{"compound": "InGaAl2O6", "space_group": "R3", "system": "at 7.5 GPa", "method": "HSE06@PBE", "calculated lowest direct band-gap energy E_dir [eV]": 5.394}
{"compound": "Cd1 Mg2 Se4 Zn1", "space_group": "R-3m", "method": "GGA-PBEsol", "E_form [eV per atom]": -0.8}
{"compound": "Sn6SSe5", "space_group": "Amm2", "method": "HSE06", "calculated lowest direct band-gap energy E_dir [eV]": 0.508}
{"compound": "C4 Fe1 Sc3", "space_group": "Immm", "measured": "a = 3.369, b = 4.382, c = 12.096 Å (293 K, X-ray diffraction, on the paper's own axes)", "method": "GGA-PBEsol", "a-axis lattice constant [Å]": 3.357, "lattice parameter b [Å]": 4.311, "c-axis lattice parameter [Å]": 11.96, "mass density [g/cm³]": 4.580, "average nearest-neighbor distance [Å]": 1.859}